{"compound": "Sc2H3P3O9", "space_group": "P63/m", "system": "+2.4% biaxial strain in the (0001) plane", "method": "HSE03", "calculated smallest direct gap [eV]": 6.327}
{"compound": "InCuGeSe4", "space_group": "#82", "system": "-1% biaxial strain parallel to (001)", "method": "GGA-PBEsol", "volume [Å³ per atom]": 24.6}
{"compound": "ordered Sn0.5Ge0.5Sb2Te4", "system": "sheet, uniaxial Δa/a0 = +2%, with a the shortest lattice vector", "method": "GGA-PBEsol", "hole mass (harmonic mean over directions) [m_e]": 0.370, "energy relative to the unstrained cell [meV/atom]": 2.198, "uniaxial stress, positive in tension [N/m]": 1.583}
{"compound": "TiAl3-type Pd3V", "method": "GGA-PBEsol", "net magnetic moment [μB per atom]": 0.08}
{"compound": "L12 NbRu3", "space_group": "Pm-3m", "method": "GGA-PBEsol", "density of states within about 0.2 eV of the Fermi level [states/eV per atom]": 1.090, "mean Fermi velocity [10⁵ m/s]": 4.977}
{"compound": "AlCo2Ir", "space_group": "#123", "method": "SevenNet-0 (machine-learned potential)", "remark": "doubtful: it relaxed to a cell whose proportions differ from the given one's by over 8%", "bulk modulus [GPa]": 244}
{"compound": "ordered Hf0.25Ti0.75O2", "space_group": "#21", "system": "-3% biaxial strain parallel to (001)", "method": "GFN1-xTB (tight binding)", "remark": "doubtful", "hole mass (harmonic mean over directions) [m_e]": 1.937}
{"compound": "B2 MgTl", "space_group": "Pm-3m", "system": "+1.5% biaxial strain in the (001) plane", "method": "PET-MAD-S 1.6 (machine-learned potential)", "volume [Å³ per atom]": 24.1, "experimental value": "unstrained MgTl (Pm-3m): volume = 23.88 Å³/atom (diffraction)"}